Simulation summary

ZnSnO2 (space group No. 99) | optB88-vdW | lowest optical-branch frequency at the BZ center (negative for an imaginary mode): 161.1 cm^-1
Zn2GeSiN4 (space group Pc) | PET-OMat-S (machine-learned potential) | bulk modulus B0: 176 GPa
ordered Y2S1.5Te1.5 (space group No. 160) | PBE+D3(BJ) (remark: doubtful: the gap is so narrow that the bands may be inverted) | hole eff. mass (directional harmonic avg.): 0.386 m0
ordered Sn0.5Si0.5O2 (space group No. 216) | DFT (PBEsol) | longitudinal wave velocity of the polycrystalline aggregate: 7.322 km/s | transverse wave speed cT in a polycrystalline solid: 2.951 km/s | Debye temperature from elastic constants: 352.9 K
HfZrO4 (space group P-4m2), +0.5% biaxial strain in the (001) plane | DFT (PBE) | lowest optical-branch frequency at the BZ center (negative for an imaginary mode): 53.41 cm^-1
ordered GeSe0.5Te0.5 (space group No. 8), +1.5% uniaxial strain parallel to [010] | DFT (PBEsol) | energy relative to the unstrained structure: 1.260 meV atom⁻¹ | stress along the uniaxial loading direction (positive for tension): 1.214 GPa
CdHgTe2 (space group P3m1) | PET-OMat-S (machine-learned potential) (remark: without LO-TO splitting) | highest optical phonon frequency at Γ: 130 cm^-1
rutile ZnF2 (space group P42/mnm) | GW (G₀W₀@PBE) | calculated Eg (direct): 6.982 eV; vs expt.: band gap = 7.0 eV
MoNbN2 (space group No. 164) | DFT (PBEsol) | average volume per atom: 10.2 Å^3/atom
MnB2 (space group P6/mmm), +0.8% biaxial strain in the (0001) plane | PET-OMat-S (machine-learned potential) | average volume per atom: 7.6 Å^3/atom; vs expt.: unstrained MnB2 (P6/mmm): volume = 7.93 Å³/atom (diffraction)
rock-salt zinc sulphide (space group No. 225) | DFT (PBEsol) | longitudinal wave velocity of the polycrystalline aggregate: 5.719 km/s | transverse wave speed cT in a polycrystalline solid: 3.141 km/s | Debye temperature from elastic constants: 415.3 K; vs expt.: ZnS (F-43m): longitudinal speed of sound = 5.398 km/s (295 K, Voigt-Reuss-Hill average of measured elastic constants); ZnS (phase not stated): Debye temperature = 315 K (calorimetric, limit T to 0 K); ZnS (sphalerite, F-43m): transverse speed of sound = 2.56 km/s (mean value for mineral)
MoSeS (space group P-6m2), -0.75% biaxial strain in the (0001) plane | HSE06@PBE | calculated Eg (direct): 2.143 eV
Hf2SnSiO8 (space group I-4m2), -1.2% uniaxial strain along [110] | PET-OMAD-S (machine-learned potential) | average volume per atom: 11.8 Å^3/atom
GeBiSbTe4, two-dimensional (2D) nanosheet | GLLB-SC | hole eff. mass (directional harmonic avg.): 0.600 m0
Sn2RbCsI6 (space group No. 123) | DFT (PBE) | calculated Eg (direct): 0.485 eV; vs expt.: Cs0.5Rb0.5SnI3 (alloy, Pnma): band gap = 1.5 eV (film, photoluminescence peak)
GaInPSb (space group No. 156), under biaxial strain of -1.2% in the (0001) plane | PET-OMat-S (machine-learned potential) (remark: without LO-TO splitting) | highest optical phonon frequency at Γ: 314 cm^-1
barium monosilicide (BaSi) (space group No. 63) | DFT (r2SCAN) | density: 4.344 g/cm^3 | average nearest-neighbor distance ⟨dNN⟩: 2.957 angstrom | lattice parameter a: 5.069 angstrom | unit-cell edge length b: 12.02 angstrom | c: 4.150 angstrom | mean distance between the barium site and the 7 closest atoms: 3.465 angstrom; vs expt.: density = 4.433 g/cm³ (X-ray), a = 5.028, b = 11.929, c = 4.131 Å (diffraction, on the paper's own axes)
BiI3 (space group P-31m) | PET-OMat-S+D3(BJ) (machine-learned potential) | average volume per atom: 42.4 Å^3/atom; vs expt.: BiI3 (R-3): volume = 42.23 Å³/atom (diffraction)
calcium pyroniobate (Ca2Nb2O7) (space group No. 36) | DFT (PBEsol) | electron effective mass: 1.25 m0
RuSnSr2O6 (space group No. 87) | MACE-MPA-0 (machine-learned potential) | average volume per atom: 13.2 Å^3/atom
rock-salt VC (space group Fm-3m) | DFT (LDA) | density: 6.099 g/cm^3 | average nearest-neighbor distance ⟨dNN⟩: 2.046 angstrom | lattice parameter a: 4.093 angstrom | mean distance between the vanadium site and the 6 closest atoms: 2.046 angstrom; vs expt.: density = 5.77 g/cm³ (specific gravity), a = 4.154 Å
Ge2N2O (space group No. 36) | LDA+SOC | calculated Eg (direct): 2.976 eV
Al3P2As (space group No. 44), in the Ga3P2As lattice | DFT (PBEsol) | calculated Eg (direct): 1.409 eV
Cd5HgSe2Te4 (space group No. 156) | Stillinger-Weber (force field) (remark: without LO-TO splitting) | highest optical phonon frequency at Γ: 237 cm^-1